First-principles data

hybrid DFT (HSE06) gives AcAg₂BSe₃S (P1, #1) a wavenumber of the lowest-lying optical phonon at the Brillouin zone centre (negative if imaginary) of 16.63 cm⁻¹.
DFT (r2SCAN) predicts that LiYSSe (R3m) has a conduction-band effective mass of 0.46 m₀.
DFT (r2SCAN) gives orthorhombic BaSi₂ (biaxial ε∥ = +1.6%, (010) plane) a V/N of 30 Å³/atom. Experimentally, unstrained BaSi2 (Pnma) has a volume of 29.03 Å³/atom (diffraction).
DFT (PBEsol) gives Mg₂BeS₃ (Cc, #9) ([010], [001] shear strain component = +3%) (remark: without LO-TO splitting) a highest-frequency Γ mode without LO–TO splitting of 525 cm⁻¹.
DFT (r2SCAN) predicts that Ra2YAsO6 (Fm-3m) has a GH of 88.96 GPa, an E_Hill of 222.1 GPa, a Poisson's ratio from the Hill-averaged bulk and shear moduli of 0.248, a longitudinal sound velocity vl (polycrystalline) of 5.671 km s⁻¹ and a shear sound speed (polycrystalline) of 3.281 km s⁻¹.
DFT (r2SCAN) gives PbZn₃O₄ (P4̄m2, #115) a wavenumber of the lowest-lying optical phonon at the Brillouin zone centre (negative if imaginary) of 14.15 cm⁻¹.
r2SCAN+D3(BJ) gives 15R-SiC (R3m, #160) (+1.6% equibiaxial strain in (112̄0), other strain components zero) a computed min. direct gap of 3.598 eV. Experimentally, unstrained SiC (cubic, F-43m) has a smallest direct gap of 6.0 eV (300 K).
optB88-vdW predicts that Ca₃Cd₂Se₄Te (Cm, #8) has a ΔHf of -1.4 eV atom⁻¹.
DFT (PBEsol) gives Na₂SrPbCl₆ (R3, #146) ([112̄0], [11̄00] shear strain component = +2.25%) an energy relative to the unstrained structure of 0.317 meV per atom and a shear stress of 0.161 GPa.
hybrid DFT (HSE06) predicts that NiPbO3 (R-3) (remark: doubtful: it relaxed to a cell whose proportions differ from the given one's by over 8%; without LO-TO splitting) has a highest-frequency Γ mode without LO–TO splitting of 718 cm⁻¹.
DFT (PBEsol) predicts that Tl₃VO₄ (Imm2, #44) (-1.5% [100] uniaxial strain) has an energy relative to the unstrained structure of 0.676 meV per atom and an axial stress under uniaxial loading (tensile positive) of -0.761 GPa.
r2SCAN+rVV10 predicts that PdCu₃ (I4/mmm, #139) has an average DOS within approximately ±0.2 eV of the Fermi level of 0.313 states/eV per atom and an average band velocity magnitude at EF of 8.350 10⁵ m/s.